First-principles data

fcc Ni, (111) face, 8.0 Å film by PBE → electron work function 4.97 eV [expt.: work function = 5.35 eV (fcc, (111) face)]
chalcopyrite CuInSe2 (I-42d) by HSEsol → calculated direct gap Eg,dir 0.665 eV [expt.: band gap = 1.01 eV (chalcopyrite, 300 K)]
ZnHg2Te3, (010)-cut slab, about 13 Å thick ({110} on the underlying cubic axes), with S for the outermost Te by r2SCAN+D3(BJ)-ATM → ionization potential (IP) 5.19 eV
Cd3SSeTe (Imm2, orthorhombic), (100) face, 8.9 Å film by HSE06 → calculated direct gap Eg,dir 1.973 eV
HfTi2NbN4 (Pmm2), neutral Nb vacancy, 32-atom cell, from the pure elements by PET-OMat-S (machine-learned potential) → formation energy 1.01 eV
FeRbS2 (C2/c, monoclinic), (001) face, 4.8 Å film by PBEsol → electron affinity 4.38 eV
NbHfCN (P-6m2, hexagonal), (11-20) face, 3.7 Å film by PBE → electron work function 2.83 eV
NiPtSi2 (Pmn21, orthorhombic), In atom occupying a Si lattice site (site 2 of 2), 25% In by r2SCAN+rVV10 → electronic DOS in a window of about ±0.4 eV centered on the Fermi energy 0.351 states/eV per atom
SnSiGe2 (Pmn21, orthorhombic), neutral native Ge interstitial, 32-atom cell by r2SCAN → electronic DOS in a window of about ±0.4 eV centered on the Fermi energy 0.199 states/eV per atom
Al4BSb5 (Imm2, orthorhombic) by PBEsol → minimum optical phonon frequency ω_min at the Γ point (imaginary modes negative) 49.36 cm⁻¹
Si3GeSn2 (Imm2, orthorhombic) by PBEsol → θD from elastic constants 349.9 K
Ni2GeSi (Pmc21, orthorhombic) by optB88-vdW → electronic DOS in a window of about ±0.2 eV centered on the Fermi energy 0.282 states/eV per atom
orthorhombic ZnSb, (010) face, 11.5 Å film by WC → electron affinity 4.00 eV
ZnCdTe2 (R3m, rhombohedral) by PBE → a 4.519 angstrom, c-axis lattice parameter 22.27 angstrom, ρ_calc 5.477 g/cm³, average nearest-neighbor distance 2.726 angstrom, minimum atomic pair distance r_min 2.674 angstrom
anti-CdCl2-type Cs2O, (11-20) face, 4.1 Å film by HSEsol → electron affinity 0.92 eV [expt.: Cs2O (R-3m): electron affinity = 0.6 eV (n-type)]
HgMgSeTe (R3m, rhombohedral) by SevenNet-0 (machine-learned potential) → atomic volume 32.2 Å3/atom